Computed values

Within r2SCAN meta-GGA, Ga<sub>4</sub>PtNi<sub>3</sub> (R3) is found to have a ρ<sub>ph</sub>(300 K) along the best-conducting direction (r2SCAN) of 22.81 μΩ·cm.
Within r2SCAN meta-GGA, ScNi2Si2 (I4/mmm) is found to have a ρ<sub>ph</sub>(300 K) along the best-conducting direction (r2SCAN) of 11.01 μΩ·cm.
Within r2SCAN meta-GGA, Ta<sub>3</sub>B<sub>4</sub> (Immm) is found to have a ρ<sub>ph</sub>(300 K) along the best-conducting direction (r2SCAN) of 7.84 μΩ·cm, a resistivity anisotropy ρ<sub>max</sub>/ρ<sub>min</sub> (r2SCAN) of 1.45, an electrical resistivity due to phonon scattering at 77 K, calculated with Ziman's formula and the r2SCAN functional of 1.01 μΩ·cm, a temperature coefficient of the phonon-limited resistivity at 300 K in r2SCAN of 0.442 % per K, a τ<sub>Drude</sub> (300 K, r2SCAN) of 13.6 fs and an intraband plasma energy at the r2SCAN level of 6.11 eV.
GaSc<sub>4</sub>S<sub>2</sub> (Cmcm) was studied in r2SCAN meta-GGA, where its ρ<sub>ph</sub>(300 K) along the best-conducting direction (r2SCAN) equals 60.41 μΩ·cm.
Within r2SCAN meta-GGA, palladium triphosphide (PdP<sub>3</sub>) (Im-3) is found to have a ρ<sub>ph</sub>(300 K) along the best-conducting direction (r2SCAN) of 92.11 μΩ·cm, a resistivity anisotropy ρ<sub>max</sub>/ρ<sub>min</sub> (r2SCAN) of 1.00, an electrical resistivity due to phonon scattering at 77 K, calculated with Ziman's formula and the r2SCAN functional of 7.99 μΩ·cm, a temperature coefficient of the phonon-limited resistivity at 300 K in r2SCAN of 0.426 % per K, a τ<sub>Drude</sub> (300 K, r2SCAN) of 8.3 fs and an intraband plasma energy at the r2SCAN level of 2.53 eV.
Within r2SCAN meta-GGA, BaPd2SnAs (P21/m) is found to have a ρ<sub>ph</sub>(300 K) along the best-conducting direction (r2SCAN) of 31.53 μΩ·cm, a resistivity anisotropy ρ<sub>max</sub>/ρ<sub>min</sub> (r2SCAN) of 1.70, an electrical resistivity due to phonon scattering at 77 K, calculated with Ziman's formula and the r2SCAN functional of 7.71 μΩ·cm, a temperature coefficient of the phonon-limited resistivity at 300 K of 0.344 % per K, a τ<sub>Drude</sub> (300 K, r2SCAN) of 6.6 fs and an intraband plasma energy at the r2SCAN level of 4.50 eV.
Within r2SCAN meta-GGA, hafnium tin carbide MAX phase (P6<sub>3</sub>/mmc) is found to have a ρ<sub>ph</sub>(300 K) along the best-conducting direction (r2SCAN) of 12.82 μΩ·cm.
Ho3Cu6Sn5 (Immm) was studied in r2SCAN meta-GGA, where its ρ<sub>ph</sub>(300 K) along the best-conducting direction (r2SCAN) equals 21.87 μΩ·cm.
Within r2SCAN meta-GGA, InPt<sub>5</sub>P (P4/mmm) is found to have a ρ<sub>ph</sub>(300 K) along the best-conducting direction (r2SCAN) of 13.73 μΩ·cm, a resistivity anisotropy ρ<sub>max</sub>/ρ<sub>min</sub> (r2SCAN) of 1.41, an electrical resistivity due to phonon scattering at 77 K, calculated with Ziman's formula and the r2SCAN functional of 3.30 μΩ·cm, a temperature coefficient of the phonon-limited resistivity at 300 K in r2SCAN of 0.353 % per K, a τ<sub>Drude</sub> (300 K, r2SCAN) of 24.1 fs and an intraband plasma energy at the r2SCAN level of 3.46 eV.
NiPdGe (P4/nmm) was studied in r2SCAN meta-GGA, where its ρ<sub>ph</sub>(300 K) along the best-conducting direction (r2SCAN) equals 11.38 μΩ·cm, its resistivity anisotropy ρ<sub>max</sub>/ρ<sub>min</sub> (r2SCAN) equals 1.07, its electrical resistivity due to phonon scattering at 77 K, calculated with Ziman's formula and the r2SCAN functional equals 2.13 μΩ·cm, its temperature coefficient of the phonon-limited resistivity at 300 K in r2SCAN equals 0.354 % per K, its τ<sub>Drude</sub> (300 K, r2SCAN) equals 35.4 fs and its intraband plasma energy at the r2SCAN level equals 3.45 eV.
HfSc<sub>5</sub>N<sub>4</sub> (C2/m) was studied in r2SCAN meta-GGA, where its ρ<sub>ph</sub>(300 K) along the best-conducting direction (r2SCAN) equals 33.24 μΩ·cm, its resistivity anisotropy ρ<sub>max</sub>/ρ<sub>min</sub> (r2SCAN) equals 3.00, its electrical resistivity due to phonon scattering at 77 K, calculated with Ziman's formula and the r2SCAN functional equals 4.15 μΩ·cm, its temperature coefficient of the phonon-limited resistivity at 300 K in r2SCAN equals 0.447 % per K, its τ<sub>Drude</sub> (300 K, r2SCAN) equals 14.8 fs and its intraband plasma energy at the r2SCAN level equals 2.48 eV.
Al<sub>4</sub>Zn (R-3m) was studied in r2SCAN meta-GGA, where its ρ<sub>ph</sub>(300 K) along the best-conducting direction (r2SCAN) equals 3.30 μΩ·cm, its resistivity anisotropy ρ<sub>max</sub>/ρ<sub>min</sub> (r2SCAN) equals 1.05, its electrical resistivity due to phonon scattering at 77 K, calculated with Ziman's formula and the r2SCAN functional equals 0.39 μΩ·cm, its temperature coefficient of the phonon-limited resistivity at 300 K in r2SCAN equals 0.388 % per K, its τ<sub>Drude</sub> (300 K, r2SCAN) equals 12.2 fs and its intraband plasma energy at the r2SCAN level equals 10.94 eV.
SnNi<sub>4</sub>Sc (F-43m) was studied in r2SCAN meta-GGA, where its ρ<sub>ph</sub>(300 K) along the best-conducting direction (r2SCAN) equals 51.65 μΩ·cm.
Within r2SCAN meta-GGA, ZrHf<sub>2</sub>O (Cmmm) is found to have a ρ<sub>ph</sub>(300 K) along the best-conducting direction (r2SCAN) of 16.60 μΩ·cm, a resistivity anisotropy ρ<sub>max</sub>/ρ<sub>min</sub> (r2SCAN) of 2.31, an electrical resistivity due to phonon scattering at 77 K, calculated with Ziman's formula and the r2SCAN functional of 3.46 μΩ·cm, a temperature coefficient of the phonon-limited resistivity at 300 K in r2SCAN of 0.373 % per K, a τ<sub>Drude</sub> (300 K, r2SCAN) of 13.4 fs and an intraband plasma energy at the r2SCAN level of 3.87 eV.
MnP-type nickel monosilicide (Pnma) was studied in r2SCAN meta-GGA, where its ρ<sub>ph</sub>(300 K) along the best-conducting direction (r2SCAN) equals 8.89 μΩ·cm, its resistivity anisotropy ρ<sub>max</sub>/ρ<sub>min</sub> (r2SCAN) equals 1.08, its electrical resistivity due to phonon scattering at 77 K, calculated with Ziman's formula and the r2SCAN functional equals 1.02 μΩ·cm, its temperature coefficient of the phonon-limited resistivity at 300 K in r2SCAN equals 0.392 % per K, its τ<sub>Drude</sub> (300 K, r2SCAN) equals 18.0 fs and its intraband plasma energy at the r2SCAN level equals 5.41 eV. As measured, NiSi (Pnma) has a plasma energy of 3.8 eV (Drude fit to optical constants).
Hf<sub>3</sub>Sc<sub>5</sub>N<sub>8</sub> (R-3m) was studied in r2SCAN meta-GGA, where its ρ<sub>ph</sub>(300 K) along the best-conducting direction (r2SCAN) equals 10.10 μΩ·cm.
Within r2SCAN meta-GGA, Na3Pt7B2 (R-3m) is found to have a ρ<sub>ph</sub>(300 K) along the best-conducting direction (r2SCAN) of 16.72 μΩ·cm.
Within r2SCAN meta-GGA, Al<sub>7</sub>Mg<sub>6</sub> (R-3m) is found to have a ρ<sub>ph</sub>(300 K) along the best-conducting direction (r2SCAN) of 8.51 μΩ·cm.
Th<sub>5</sub>C (R-3m) was studied in r2SCAN meta-GGA, where its ρ<sub>ph</sub>(300 K) along the best-conducting direction (r2SCAN) equals 34.99 μΩ·cm.
Within r2SCAN meta-GGA, ZnNiZr<sub>4</sub> (I422) is found to have a ρ<sub>ph</sub>(300 K) along the best-conducting direction (r2SCAN) of 94.94 μΩ·cm.
titanium nitride (TiN) was studied in r2SCAN meta-GGA, where its ρ<sub>ph</sub>(300 K) along the best-conducting direction (r2SCAN) equals 16.48 μΩ·cm, its resistivity anisotropy ρ<sub>max</sub>/ρ<sub>min</sub> (r2SCAN) equals 1.00, its electrical resistivity due to phonon scattering at 77 K, calculated with Ziman's formula and the r2SCAN functional equals 1.19 μΩ·cm, its temperature coefficient of the phonon-limited resistivity at 300 K in r2SCAN equals 0.435 % per K, its τ<sub>Drude</sub> (300 K, r2SCAN) equals 4.8 fs and its intraband plasma energy at the r2SCAN level equals 7.86 eV. In the lab, TiN (Fm-3m) shows a plasma energy of 7 eV.
SnLi<sub>4</sub> (R-3m) was studied in r2SCAN meta-GGA, where its ρ<sub>ph</sub>(300 K) along the best-conducting direction (r2SCAN) equals 34.96 μΩ·cm.
ordered Hf<sub>0.8</sub>Zr<sub>0.2</sub>N (R-3m) was studied in r2SCAN meta-GGA, where its ρ<sub>ph</sub>(300 K) along the best-conducting direction (r2SCAN) equals 17.78 μΩ·cm, its resistivity anisotropy ρ<sub>max</sub>/ρ<sub>min</sub> (r2SCAN) equals 1.06, its electrical resistivity due to phonon scattering at 77 K, calculated with Ziman's formula and the r2SCAN functional equals 2.39 μΩ·cm, its temperature coefficient of the phonon-limited resistivity at 300 K in r2SCAN equals 0.406 % per K, its τ<sub>Drude</sub> (300 K, r2SCAN) equals 4.0 fs and its intraband plasma energy at the r2SCAN level equals 8.17 eV.
Al<sub>3</sub>Pd<sub>2</sub>Y<sub>5</sub> (Cmcm) was studied in r2SCAN meta-GGA, where its ρ<sub>ph</sub>(300 K) along the best-conducting direction (r2SCAN) equals 102.59 μΩ·cm.
In<sub>2</sub>PdCa (Cmcm) was studied in r2SCAN meta-GGA, where its ρ<sub>ph</sub>(300 K) along the best-conducting direction (r2SCAN) equals 12.01 μΩ·cm.
Within r2SCAN meta-GGA, OsTm<sub>3</sub> (Pnma) is found to have a ρ<sub>ph</sub>(300 K) along the best-conducting direction (r2SCAN) of 100.10 μΩ·cm.
Within r2SCAN meta-GGA, ordered Hf<sub>2.5</sub>Zr<sub>0.5</sub>C<sub>2</sub> (C2/m) is found to have a ρ<sub>ph</sub>(300 K) along the best-conducting direction (r2SCAN) of 46.83 μΩ·cm.
Within r2SCAN meta-GGA, Ho<sub>4</sub>H<sub>9</sub> (I4/mmm) is found to have a ρ<sub>ph</sub>(300 K) along the best-conducting direction (r2SCAN) of 32.56 μΩ·cm.
Rb<sub>2</sub>Sb<sub>3</sub>Te<sub>6</sub> (C2/m) was studied in r2SCAN meta-GGA, where its ρ<sub>ph</sub>(300 K) along the best-conducting direction (r2SCAN) equals 77.55 μΩ·cm.
Sc<sub>6</sub>Se<sub>2</sub>S (P2<sub>1</sub>/c) was studied in r2SCAN meta-GGA, where its ρ<sub>ph</sub>(300 K) along the best-conducting direction (r2SCAN) equals 132.16 μΩ·cm.
Sc<sub>3</sub>P<sub>2</sub>Te (P6<sub>3</sub>/mmc) was studied in r2SCAN meta-GGA, where its ρ<sub>ph</sub>(300 K) along the best-conducting direction (r2SCAN) equals 12.53 μΩ·cm.
Ni<sub>6</sub>Pr<sub>12</sub>Ge (Im-3) was studied in r2SCAN meta-GGA, where its ρ<sub>ph</sub>(300 K) along the best-conducting direction (r2SCAN) equals 248.76 μΩ·cm, its resistivity anisotropy ρ<sub>max</sub>/ρ<sub>min</sub> (r2SCAN) equals 1.00, its electrical resistivity due to phonon scattering at 77 K, calculated with Ziman's formula and the r2SCAN functional equals 56.13 μΩ·cm, its temperature coefficient of the phonon-limited resistivity at 300 K in r2SCAN equals 0.340 % per K, its τ<sub>Drude</sub> (300 K, r2SCAN) equals 4.2 fs and its intraband plasma energy at the r2SCAN level equals 2.17 eV.